Calculated properties

formula	symmetry	system	theory	result	experiment
2H-metallic silver	-	+0.5% axial strain in the [0001] direction	EAM (force field)	volume 17.3 Å³ per atom	unstrained Ag (P63/mmc): volume 17.81 Å³/atom (diffraction)
GeSi$_5$	#156	-	PBEsol	bulk modulus K 90 GPa	-